{"formula": "Ir2Cu2Ni", "sg": "C2/m", "xc": "DFT-r2SCAN", "density of states within about 0.2 eV of the Fermi level [states/eV per atom]": 0.830, "spin polarisation near the Fermi level [%]": -20.12, "largest spin moment on one atom [μB]": 0.508}
{"formula": "1T-VSe2", "sg": "P-3m1", "case": "+1% uniaxial strain along [0001]", "xc": "r²SCAN+rVV10", "net moment [μB/atom]": 0.4}
{"formula": "Pt3Au", "sg": "P4/mmm", "xc": "DFT-r2SCAN", "density of states within about 0.2 eV of the Fermi level [states/eV per atom]": 1.435, "mean Fermi velocity [10⁵ m/s]": 3.299, "Drude plasma energy (mean over directions) [eV]": 6.681, "Drude plasma energy (in the basal plane) [eV]": 6.932, "Drude plasma energy (along c) [eV]": 6.148, "resistivity times mean free path, ρλ (mean over directions) [10⁻¹⁶ Ω m²]": 5.974}
{"formula": "Sc2Se2Te", "sg": "#71", "case": "at the lattice parameters of Y2Se2Te", "xc": "OFR2", "computed smallest direct gap [eV]": 1.566}
{"formula": "Mg2Sc6O", "sg": "#225", "xc": "HISS", "computed band gap [eV]": 0.0}
{"formula": "IrGa", "sg": "#194", "xc": "DFT-PBEsol", "lowest optical phonon at the zone centre (negative if imaginary) [cm⁻¹]": 124.3}
{"formula": "ordered Sr0.5Ca0.5Mn2P2", "sg": "#65", "xc": "DFT (LDA)", "density of states within about 0.4 eV of the Fermi level [states/eV per atom]": 0.859, "spin polarisation near the Fermi level [%]": -28.95, "largest spin moment on one atom [μB]": 1.012}
{"formula": "ordered Mg0.75Zn0.25O", "sg": "#129", "xc": "DFT-PBEsol", "remark": "without LO-TO splitting", "top optical phonon [cm-1]": 658}
{"formula": "CoMn8", "sg": "I4/mmm", "case": "on the lattice of CoNi8", "xc": "PET-OMat-S (machine-learned potential)", "remark": "without LO-TO splitting", "top optical phonon [cm-1]": 264}
{"formula": "SnMgSeTe", "sg": "P63mc", "xc": "DFT-HSE06", "computed smallest direct gap [eV]": 1.728}
{"formula": "Pb3GeSi6", "sg": "#160", "xc": "rev-vdW-DF2", "volume [Å³/atom]": 27}
{"formula": "Mg2Cd3Se2Te3", "sg": "Imm2", "case": "at 8 GPa", "xc": "DFT-r2SCAN", "lattice constant a [Å]": 4.343, "lattice constant b [Å]": 4.326, "lattice constant c [Å]": 29.53, "density [g/cm³]": 5.547, "mean distance to the nearest neighbour [Å]": 2.588, "shortest distance from Mg to its first shell of neighbours [Å]": 2.477}
{"formula": "ordered In0.5Ga0.5P0.5As0.5", "sg": "#160", "case": "-3% (0001) biaxial strain", "xc": "DFT-HSE06", "remark": "without LO-TO splitting", "top optical phonon [cm-1]": 373}
{"formula": "Cr3Rh", "sg": "#221", "xc": "PET-OMat-S (machine-learned potential)", "energy of formation [eV/atom]": 0.2}
{"formula": "Ti2Zr4N3", "sg": "#8", "xc": "PET-OMAD-S (machine-learned potential)", "shear modulus (Hill average) [GPa]": 99.23, "Young's modulus (Hill average) [GPa]": 249.1, "Poisson's ratio (Hill average)": 0.255, "longitudinal speed of sound in a polycrystal [km/s]": 6.826, "transverse speed of sound in a polycrystal [km/s]": 3.913, "elastic Debye temperature [K]": 533.0}
{"formula": "AcCuF6", "sg": "#12", "case": "P = 5 GPa", "xc": "DFT-HSE06", "net moment [μB/atom]": 0.0}
{"formula": "Ti4SiO", "sg": "#10", "xc": "DFT-HSE06", "remark": "without LO-TO splitting", "top optical phonon [cm-1]": 634}
{"formula": "ordered Sn0.5Ge0.5", "sg": "#166", "case": "+1% (0001) biaxial strain", "xc": "DFT-HSE06", "computed band gap [eV]": 0.0}
{"formula": "Zr2TiCu", "sg": "P4/mmm", "case": "+3% biaxial strain in the (100) plane, other dimensions held", "xc": "SevenNet-0 (machine-learned potential)", "lowest optical phonon at the zone centre (negative if imaginary) [cm⁻¹]": 62.72}
{"formula": "ordered ZnTe0.25Se0.75", "sg": "#221", "xc": "DFT-PBEsol", "Poisson's ratio (Hill average)": 0.304, "longitudinal speed of sound in a polycrystal [km/s]": 4.314, "transverse speed of sound in a polycrystal [km/s]": 2.289, "elastic Debye temperature [K]": 283.0}
{"formula": "MgYCu2", "sg": "P63/mmc", "xc": "MS-B86bl", "energy of formation [eV/atom]": -0.2}
{"formula": "Cs2PtH2", "sg": "I4/mmm", "xc": "DFT-PBEsol", "volume [Å³/atom]": 25}
{"formula": "BaRhO6I", "sg": "#149", "case": "+4.5% shear deformation between [11-20] and [0001]", "xc": "DFT-r2SCAN", "remark": "without LO-TO splitting", "top optical phonon [cm-1]": 672}
{"formula": "Ga2InAsS3", "sg": "#8", "xc": "TPSSh", "computed smallest direct gap [eV]": 1.456}
{"formula": "SrCuPF", "sg": "P4/nmm", "case": "on the lattice of SrCuAsF", "xc": "DFT-HSE06", "lowest optical phonon at the zone centre (negative if imaginary) [cm⁻¹]": 57.95}
{"formula": "Sr2Ca4TeSe5", "sg": "C2", "xc": "DFT-PBEsol", "volume [Å³/atom]": 28}
{"formula": "Y3AlO", "sg": "#221", "xc": "MACE-MPA-0 (machine-learned potential)", "longitudinal speed of sound in a polycrystal [km/s]": 5.508, "transverse speed of sound in a polycrystal [km/s]": 3.342, "elastic Debye temperature [K]": 395.1}
{"formula": "SrAg5", "sg": "#216", "case": "P = 0.5 GPa", "xc": "DFT (LDA)", "volume [Å³/atom]": 19, "expt.": "SrAg5 (P6/mmm) at ambient pressure: volume = 21.47 Å³/atom (diffraction)"}
{"formula": "MnSnF6", "sg": "#225", "xc": "MGGAC", "remark": "not the ground state", "computed band gap [eV]": 2.5}
{"formula": "LuNbO4", "sg": "P4/nbm", "xc": "r²SCAN+D3(BJ)", "static permittivity": 22, "expt.": "LuNbO4 (C2/c): static permittivity = 17.4 (ceramic, microwave frequency (GHz))"}
{"formula": "Ba3SrTaNbO9", "sg": "#156", "xc": "DFT-r2SCAN", "computed band gap [eV]": 3.7}
{"formula": "Ti2MoNi", "sg": "Fm-3m", "xc": "DFT-PBEsol", "volume [Å³/atom]": 14}